DFT results

DFT-PBEsol run on V3CdN (Pm-3m) finished: bulk modulus B = 213 GPa
PET-OMAD-S (machine-learned potential) run on WSiC2 (P-4m2) finished: bulk modulus B = 233 GPa
DFT-r2SCAN run on ZrHfN2 (P-6m2) finished: bulk modulus B = 267 GPa
PET-OMat-S (machine-learned potential) run on TaVC (P3m1) finished: bulk modulus B = 221 GPa
DFT-PBEsol run on W2MoC3 (P-6m2) finished: bulk modulus B = 397 GPa
DFT-PBEsol run on plumbous fluoride (PbF2) (Fm-3m), P = 10 GPa finished: bulk modulus B = 122 GPa [lab value: PbF2 (fluorite, Fm-3m) at ambient pressure: bulk modulus 61 GPa]
DFT-PBEsol run on ScGaAl2N4 (P-42m), (001) biaxial strain, ε = +3.6% finished: bulk modulus B = 163 GPa
DFT-PBEsol run on zinc blende gallium monoarsenide (F-43m) finished: bulk modulus B = 70 GPa [lab value: bulk modulus 75.5 GPa (300 K, adiabatic)]
PET-MAD-S 1.6 (machine-learned potential) run on GaAlN2 (R-3m) finished: bulk modulus B = 255 GPa
PET-OMAD-S (machine-learned potential) run on ScAlGaN3 (P3m1) finished: bulk modulus B = 225 GPa
DFT-PBEsol run on AlBP2 (P-4m2), uniaxial strain ε = +1% along [100] finished: bulk modulus B = 113 GPa
PET-OMAD-S (machine-learned potential) run on SrAuSb (P63/mmc) finished: bulk modulus B = 53 GPa
PET-OMAD-S (machine-learned potential) run on Ti3InN (Pm-3m) finished: bulk modulus B = 147 GPa
PET-OMAD-S (machine-learned potential) run on stannite CZGeSe (I-42m) finished: bulk modulus B = 67 GPa
PET-OMAD-S (machine-learned potential) run on Sc2AlN3 (I4/mmm) finished: bulk modulus B = 208 GPa
PBEsol+D3(BJ) run on BeCdSSe (P3m1) finished: bulk modulus B = 68 GPa
DFT-PBEsol run on disodium telluride (Na2Te) (Fm-3m), uniaxial strain ε = -2% along [001] finished: bulk modulus B = 21 GPa
DFT-PBEsol run on AlBN2 (P3m1) finished: bulk modulus B = 252 GPa
DFT-r2SCAN run on NaCdSi (P4/nmm) finished: bulk modulus B = 36 GPa
DFT-PBEsol run on SnCdSe2 (R-3m) finished: bulk modulus B = 63 GPa
MACE-MPA-0 (machine-learned potential) run on TaRhCo2 (P4/mmm) finished: bulk modulus B = 266 GPa
DFT-r2SCAN run on NaCl-type scandium monoantimonide finished: bulk modulus B = 71 GPa [lab value: bulk modulus 58 GPa (powder, synchrotron X-ray diffraction under pressure)]
DFT-PBEsol run on trilithium arsenide (Li3As) (P63/mmc) finished: bulk modulus B = 36 GPa
DFT-PBEsol run on ZrNb2CN2 (I4/mmm) finished: bulk modulus B = 294 GPa